Calculated properties

When a CGeSi6(11-20) slab in P3m1 (3.7 Å slab) is calculated with DFT (PBEsol), the calculated band gap is 0.74 eV.
We ran HSE06 hybrid DFT on an ordered AlAs0.25Sb0.75(11-20) slab in R3m (10.7 Å slab) and found that its electron affinity is 4.17 eV.
We ran DFT (PBEsol) on a S_As center (site 5 of 6) in Ga2AlAs3 in Cm (16.7% S-doped) and found that its lattice constant a is 20.48 Å, its lattice constant b is 4.130 Å, its lattice constant c is 6.914 Å, its mean distance from the doped site to its 4 nearest neighbours is 2.434 Å and its change in volume per atom is -0.086 %.
When a HfCu(110) slab in Pm-3m (11.3 Å slab) is calculated with PW91, the density of states within about 0.2 eV of the Fermi level is 1.408 states/eV per atom.
When VSnSe4 in P2/m is calculated with PBE+D3(BJ), the formation energy is -0.45 eV per atom.
When an IrPtO4(100) slab in P-421m (4.6 Å slab) is calculated with DFT (PBE), the mean distance to the nearest neighbour is 1.954 Å, the distance between the film's outermost nuclei is 4.239 Å and the shortest distance between two atoms is 1.923 Å.
We ran r2SCAN meta-GGA on a SnSi2(010) slab in Imm2 (slab thickness 12.3 Å, H-passivated) and found that its electron affinity is 3.80 eV.
When sodium thioantimonate in I-43m is calculated with r2SCAN meta-GGA, the lattice constant a is 7.165 Å, the density is 2.880 g/cm³, the mean distance to the nearest neighbour is 2.569 Å and the shortest distance between two atoms is 2.347 Å. Experiment gives Na3SbS4 (I-43m) a = 7.191 Å (powder XRD).